First-principles data

Mn8WZr3 (P1) was studied in DFT-r2SCAN, where its average volume per atom equals 16 Å³/atom.
La2Au3Zn (Fmmm) was studied in DFT-r2SCAN, where its average volume per atom equals 24 Å³/atom.
Nb4RuS8 (P63/mmc) was studied in DFT-r2SCAN, where its average volume per atom equals 18 Å³/atom.
Within r2SCAN+rVV10, NbS2 (P-6m2) is found to have an average volume per atom of 22 Å³/atom.
Within DFT-r2SCAN, Cu3Nd3Sb4 (I-43d) is found to have an average volume per atom of 23 Å³/atom.
Within DFT-r2SCAN, CaH3Pt (C2/c) is found to have an average volume per atom of 11 Å³/atom.
GdK2O8P2Rb (P-3m1) was studied in DFT-r2SCAN, where its average volume per atom equals 16 Å³/atom.
CuK4NaO2Se (P4/mmm) was studied in r2SCAN+rVV10, where its average volume per atom equals 25 Å³/atom.
Within DFT-r2SCAN, Ti3VIn2N2 (P3m1) is found to have an average volume per atom of 14 Å³/atom.
AsRbSe2 (C2/c) was studied in r2SCAN+rVV10, where its average volume per atom equals 33 Å³/atom. Experiment gives it a volume of 32.94 Å³/atom (diffraction).
β′-LiO12P3Zr2 was studied in DFT-r2SCAN, where its average volume per atom equals 14 Å³/atom. As measured, it has a volume of 13.55 Å³/atom (diffraction).
Nd(HSeO3)(SeO3)·2H2O (P212121) was studied in r2SCAN+rVV10, where its average volume per atom equals 12 Å³/atom. Experiment gives NdH5Se2O8 (P21/c) a volume of 12.20 Å³/atom (293 K, diffraction).